Simulation summary

Within LDA, the Va_Zn^{0} defect in a sheet of ZnIn2S4 (28-atom cell) (remark: doubtful: the moment doesn't fit the electron count, so bands are partly filled on this k-mesh) is found to have a net spin magnetisation per cell of 1.124 μ_B and a maximum spin magnetic moment on a single atom of 0.207 μ_B.

beta-HgS was studied in MACE-MPA-0+D3(BJ) (machine-learned potential), where its volume per atom equals 26.1 A^3/atom. When it is measured, the volume is 25.05 Å³/atom (diffraction).

Within PBEsol0, a neutral O interstitial in Ge5Si2 (P-1) (28-atom cell) is found to have a calculated maximum gap around the Fermi energy of 1.605 eV and a calculated electronic gap between occupied and empty levels of 1.605 eV.

Within PBEsol, TiTaC2 (P4/mmm) is found to have a formation energy of -0.85 eV per atom.

ferroelectric LiNbO3 (11-20) (5.1 Å film) was studied in PBE, where its electron affinity (EA) equals 2.76 eV. Experiment gives LiNbO3 (R3c) an electron affinity of 1.5 eV.

Within r2SCAN+rVV10, PdNb2S6 (C2/m) is found to have a formation energy of -1.00 eV per atom.

Within PBE, Mn2AsPO8 (Amm2) is found to have a formation energy of -1.67 eV per atom.

Within PBE+D3(BJ), the Va_Pb^{0} defect in a sheet of Sn3PbO4 (32-atom cell) (remark: doubtful) is found to have an electron affinity (EA) of 4.31 eV.

Within PW91, Bi2Te2S (R3m) is found to have a calculated Eg of 0.60 eV. As measured, Bi2Te2S (R-3m) has a band gap of 0.22 eV (polycrystal, from the Seebeck coefficient against temperature).

Within MACE-MPA-0 (machine-learned potential), a neutral Sb vacancy in Al2AsSb (R3m) (28-atom cell, from the pure elements) is found to have an E_form of 2.42 eV.

Within PBEsol, P substituting for C (site 3 of 6) in TaSiC2 (P3m1) (1 in 18) is found to have a ΔE_sub of 0.39 eV.

Within PBEsol, the (100) surface of rutile VO2 (P42/mnm) (11.3 Å film) is found to have an E_surf of 0.70 J/m².

Within PBEsol, RuIrZnSn (P4mm) is found to have a single-crystal elastic constant C13 of 159.9 GPa, a single-crystal elastic constant C33 of 331.0 GPa, a single-crystal elastic constant C44 of 95.59 GPa, a Voigt-Reuss-Hill Poisson ratio ν_VRH of 0.320, a longitudinal wave velocity of the polycrystalline aggregate of 4.975 km/s and an isotropic aggregate VS of 2.561 km/s.

Within PBEsol, spinel FeCr2S4 (Fd-3m) is found to have a D(E) averaged from about 0.4 eV below to about 0.4 eV above EF of 0.520 states/eV per atom, a spin polarization ratio near the Fermi energy of 77.62 % and a maximum spin magnetic moment on a single atom of 2.664 μ_B. In the lab, it shows an ordered moment of 4.2 μB (powder, for Fe, neutron diffraction).

wurtzite InSb (10-10) (P63mc) (7.9 Å film) was studied in LDA, where its average nearest-neighbor distance equals 2.764 Å, its film thickness (nucleus to nucleus) equals 5.882 Å and its shortest nearest-neighbor distance equals 2.731 Å.

Within PBE, ordered AgGaS1.5Te0.25Se0.25 (P1) is found to have a formation energy of -0.46 eV per atom.

Within r2SCAN+D3(BJ), ordered W0.5Mo0.5O2 (Cm) is found to have a formation energy of -2.05 eV per atom.

Within PBEsol, MgGeN2 (P3m1) (under +1.6% of biaxial strain in the (0001) plane (on the ordered crystal's own axes)) is found to have a length of lattice vector a of 3.260 Å and a length of lattice vector c of 5.328 Å.

Within PBE, ordered Cs0.5Rb0.5LaSi4 (C2) is found to have a D(E) averaged from about 0.4 eV below to about 0.4 eV above EF of 0.289 states/eV per atom.

ordered PbSe0.8Te0.2 (100) (C2/m) (12.6 Å film) was studied in r2SCAN, where its ionization energy equals 4.71 eV.

Within PBE, In3Al3P2Sb4 (Cm) is found to have a ρ_calc of 4.547 g/cm3, an average nearest-neighbor distance of 2.610 Å, a length of lattice vector a of 19.05 Å, a b of 4.372 Å, a length of lattice vector c of 8.810 Å and an interaxial angle β in the conventional cell of 104.0 °.

HgGeSe2 (100) (Pmn21) (3.9 Å film) was studied in HSE06, where its electron affinity (EA) equals 5.19 eV.

Within PBEsol, D03 TaW3 is found to have a length of lattice vector a of 6.360 Å, a ρ_calc of 18.92 g/cm3, an average nearest-neighbor distance of 2.754 Å and a shortest nearest-neighbor distance of 2.754 Å.

Within PBEsol, a (001) film of Fe2NiO3 (about 13 Å thick, with Cu for the outermost Fe) is found to have a D(E) averaged from about 0.2 eV below to about 0.2 eV above EF of 0.538 states/eV per atom, a spin polarization ratio near the Fermi energy of -32.55 % and a maximum spin magnetic moment on a single atom of 3.686 μ_B.

In2GaP2As (11-20) (P3m1) (6.2 Å film) was studied in LDA, where its electron affinity (EA) equals 4.84 eV.

Within r2SCAN, the Zn_Cu^{0} defect (site 3 of 3) in CuZnO2 (P3m1) (48-atom cell, from the pure elements) is found to have an E_form of -2.02 eV.

Ba2LaCu2TaO8 (P4/mmm) was studied in WC, where its D(E) averaged from about 0.4 eV below to about 0.4 eV above EF equals 0.171 states/eV per atom.

Within r2SCAN, the In_Fe defect in CaMgFeH6 (F-43m) (1 in 4) is found to have a calculated electronic gap between occupied and empty levels of 0.000 eV.

Within PBEsol, Cu substituting for Zn (4-fold site) in Co3Zn2O8 (P63mc) (1 in 4) is found to have a ΔE_sub of 2.08 eV.

YCu4Al8 (Immm) was studied in PBE, where its D(E) averaged from about 0.4 eV below to about 0.4 eV above EF equals 0.270 states/eV per atom.

The (001) surface of TiO2 (Pnma) (13.5 Å film) was studied in PBE, where its electron affinity (EA) equals 3.92 eV. In the lab, TiO2 (phase not stated) shows an electron affinity of 3.9 eV.

Within PBEsol, the Va_Ir^{0} defect (site 1 of 2) in Ir4ZnAlB4 (C2/m) (30-atom cell, from the pure elements) is found to have an E_form of 2.95 eV.